formula; symmetry; case; functional; remark; volume [Å³/atom]; observed
CuAu-I-type MnPd; -; -; DFT (PBEsol); not the ground state; 14.5; volume 14.84 Å³/atom (diffraction)
InAlO3; R-3c; -; DFT (PBE); -; 10.3; -
orthorhombic HfMoN3Ti; Imm2; +1% biaxial strain in the (001) plane; DFT (PBE); -; 10.7; -
A15 Mo3Pt; Pm-3n; -; DFT (LDA); -; 15.0; volume 15.50 Å³/atom (diffraction)
YNbO4; Cmmm; -; SevenNet-0 (machine-learned potential); -; 13.8; YNbO4 (C2/c): volume 12.22 Å³/atom (diffraction)
NbMoC2; Pmm2; +0.5% biaxial strain in the (001) plane; DFT (LDA); -; 10.7; -
trigonal NTiW; P31m; -1.2% biaxial strain in the (0001) plane; PET-MAD-S 1.6 (machine-learned potential); -; 11.9; -
InGa2Al3N6; P3m1; -; PET-OMat-S (machine-learned potential); -; 11.9; -
tetragonal Al6GaSb7; I-4m2; +0.5% biaxial strain in the (001) plane; PET-OMat-S (machine-learned potential); -; 30.4; -
rhombohedral ordered Hf0.4Zr0.6O2; R-3m; at 10 GPa; SevenNet-0+D3(BJ) (machine-learned potential); -; 10.6; -
monoclinic ordered Ge0.2Si0.8C; Cm; +3% biaxial strain in the (100) plane; DFT (r2SCAN); -; 11.5; -
rhombohedral BaO3Ti; -; +2% uniaxial strain along [0001]; DFT (PBE); -; 13.8; unstrained BaO3Ti (R3m): volume 12.84 Å³/atom (diffraction)
LaCuOSe; P4/nmm; +1% biaxial strain in the (110) plane; MACE-MPA-0 (machine-learned potential); -; 18.6; unstrained LaCuOSe (P4/nmm): volume 18.19 Å³/atom (diffraction)
LiSiNO; Pca21; -; vdW-DF-C09; -; 9.9; -
zinc-blende HgSe; -; -2.4% biaxial strain in the (111) plane; DFT (PBEsol); -; 28.3; unstrained HgSe (F-43m): volume 28.15 Å³/atom (diffraction)
orthorhombic BTi; Pnma; -; DFT (PBEsol); -; 10.4; volume 10.67 Å³/atom (diffraction)
orthorhombic Ba3O9SnTi2; Cmmm; -; PBEsol+U; -; 13.3; -
hexagonal CoMn2Pd; P-6m2; -; DFT (PBE); not the ground state; 13.9; -
monoclinic Hf2S5Se3Sn2; Cm; -; optB88-vdW; -; 24.6; -
RuCu9Al2; P-3m1; at 5 GPa; DFT (PBEsol); -; 11.7; -
InGaPAs; R3m; +1% biaxial strain in the (0001) plane; r2SCAN+D3(BJ); -; 24.3; -
Na3TaNb2O9; P-3m1; +2% biaxial strain in the (0001) plane; SevenNet-l3i5 (machine-learned potential); -; 13.1; -
Al4PAs2Sb; Cm; -; DFT (r2SCAN); -; 23.8; -
cubic Li2Mg; Fd-3m; +2% biaxial strain in the (001) plane; DFT (PBE); -; 20.3; -
Y4Te3; R-3m; -; DFT (LDA); -; 28.5; -
monoclinic CrMoSe6; Pm; at 4.5 GPa; rVV10; -; 24.4; -
trigonal CdSSeZn; P3m1; -0.75% biaxial strain in the (0001) plane; PBEsol+D3(BJ)+U; -; 22.0; -
monoclinic ordered HgS0.25Se0.75; Cm; -; Stillinger-Weber (force field); -; 27.3; -
tetragonal ordered Sn0.25Si0.75; P-4m2; -1.5% biaxial strain in the (001) plane; GFN1-xTB (tight binding); -; 23.8; -
Ba2HfZrO6; P4/mmm; +0.75% uniaxial strain along [001]; PET-MAD-S 1.6+D3(BJ) (machine-learned potential); -; 14.7; -
wurtzite InN; P63mc; -; PET-MAD-S 1.6 (machine-learned potential); -; 15.5; volume 15.39 Å³/atom (diffraction)
rhombohedral AuCl6CuRe; R3; -; rev-vdW-DF2; -; 22.3; -